Compound; Space group; System; experimental value; Method; Remark; Result
Sn; P63/mmc; -0.8% biaxial strain in the (11-20) plane; unstrained Sn (I41/amd): volume 27.05 Å³/atom (diffraction); PET-MAD-S 1.6 (machine-learned potential); -; atomic volume 35.2 Å3/atom
B2Te5; I4/m; -; -; optB88-vdW; doubtful: it includes the strain energy of another functional's geometry; formation enthalpy 0.22 eV atom⁻¹
ScNbGe4; F222; -; -; DFT (PBEsol); -; formation enthalpy -0.49 eV atom⁻¹
BaCaSn2O6; P4/mmm; -; -; r2SCAN meta-GGA; doubtful; reciprocal of the direction-averaged inverse hole effective mass 1.038 m_0
Li2ZrWO6; R3; -1% biaxial strain in the (0001) plane; -; DFT (PBEsol); -; strain component in the direction normal to (0001) 0.658 %
Y2Cl3; C2/m; ε_biax = +2.4% in the (001) plane; Y2Cl3 (C2/m): a = 15.144, b = 3.825, c = 10.077 Å (powder, Guinier X-ray diffraction, on the paper's own axes); DFT (PBE); doubtful; "lattice parameter a 16.08 Å; c 10.31 Å"
Sr2ZrPbO6; P4/mmm; -; -; MACE-MPA-0 (machine-learned potential); -; formation enthalpy -2.56 eV atom⁻¹
PdNi2; Immm; +2% biaxial strain in the (010) plane; -; DFT (PBE); -; magnetization M 0.56 μ_B/atom
TlBiBr4; Cmmm; -; -; DFT (PBEsol); doubtful; "mean clamped-ion dielectric constant 5.159; n_∞ (orientational average) 2.271"
AgCuPdSb; F-43m; on the lattice of AgCuPdAl; -; r2SCAN meta-GGA; -; lowest Γ-point phonon frequency excluding acoustic modes (imaginary reported as negative) 157.9 cm-1
GaIn5N6; Cm; -; -; PET-MAD-S 1.6 (machine-learned potential); -; formation enthalpy -0.19 eV atom⁻¹
GeSiN2O; P21; -; -; DFT (PBEsol); -; calculated bandgap energy 3.79 eV